Computed values

Rh4FeGe3 in Pbam; DFT (PBE); magnetic moment 0.3 μB/atom
Cd4SnSiO8 in C2/m; SevenNet-0 (machine-learned potential); volume 14 A^3/atom
AlAg in P-6m2; PW91 (remark: doubtful: it includes the strain energy of another functional's geometry); formation enthalpy 0.0 eV/atom
Ta2GeC in P-4m2; DFT (PBE); mean density of states in a window of roughly ±0.2 eV centred on EF 0.641 states/eV per atom; avg. Fermi velocity vF 3.103 10⁵ m/s
W2NbTa in F-43m; PET-OMAD-S (machine-learned potential); formation enthalpy -0.1 eV/atom
C-type lutetium pyrosilicate, +3% (001) biaxial strain; SevenNet-l3i5 (machine-learned potential); volume 13 A^3/atom; vs lab value: unstrained Lu2Si2O7 (C2/m): volume = 12.51 Å³/atom (293 K, diffraction)
Zr2CN in P4/mmm; PET-MAD-S 1.6 (machine-learned potential); volume 13 A^3/atom
Mo5WC6 in Amm2, uniaxial [001] strain of -1.5%; TPSS; volume 10 A^3/atom
Cr3Pr2Li2O10 in C2/m; PBE+U; volume 11 A^3/atom
cubic Laves phase PbAu2, +1.6% (001) biaxial strain, out-of-plane dimension fixed; DFT (r2SCAN); ⟨dNN⟩ 3.027 Å; minimum distance from Pb to its nearest neighbors 3.346 Å; distance from lead to the furthest atom in its first coordination sphere 3.522 Å
InZnY in Imma, uniaxial [010] strain of +3%; DFT (PBEsol); mean density of states in a window of roughly ±0.2 eV centred on EF 0.791 states/eV per atom
Zn2Pb2SeSTe2 in P3m1; DFT (PBE); theoretical minimum direct band gap 1.316 eV
Pb2NaRbF6 in P4/mmm; DFT (LDA); average electron effective mass 0.45 m0
PZT 50/50 in I4/m; DFT (LDA) (remark: doubtful); average electron effective mass 0.73 m0
Zr3Si3N8 in R3; MACE-MPA-0+D3(BJ) (machine-learned potential); volume 12 A^3/atom
SbNbO4 in Pnna; DFT (PBEsol); lowest q = 0 optical phonon frequency ν_opt (minus sign if imaginary) -38.27 cm-1; mean high-frequency relative permittivity 6.277; long-wavelength index of refraction (isotropic average) 2.505; vs lab value: SbNbO4 (stibiocolumbite, Pna21): refractive index = 2.419 (single crystal, at 589 nm, middle principal value)
normal spinel magnesium orthotitanate, lattice parameters set to Fe2TiO4 values; DFT (PBEsol); ⟨dNN⟩ 1.909 Å; mean distance d_avg of the 6 nearest atoms from the Mg site 2.086 Å
GeSi3 in R3m; DFT (LDA); theoretical minimum direct band gap 0.933 eV
Sn6AgCuAu4 in P3m1, uniaxial [0001] strain of +1.5%; PET-MAD-S 1.6 (machine-learned potential); volume 22 A^3/atom
CrLu2CaO6 in R-3; MACE-MPA-0 (machine-learned potential); B0 115 GPa
lithium indium oxide in P4/nmm; r2SCAN+D3(BJ) (remark: doubtful); harmonic average of the effective mass of holes over crystal directions 2.634 m0
PbSn2Si in P-4m2, lattice parameters set to Sn2GeSi values; DFT (PBEsol) (remark: without LO-TO splitting); top zone-centre optical mode 369 cm-1
ZrSeTe, 2D sheet; DFT (PBEsol); workfunction 4.9 eV
GeSi6 in R3m; GFN1-xTB (tight binding); average electron effective mass 0.37 m0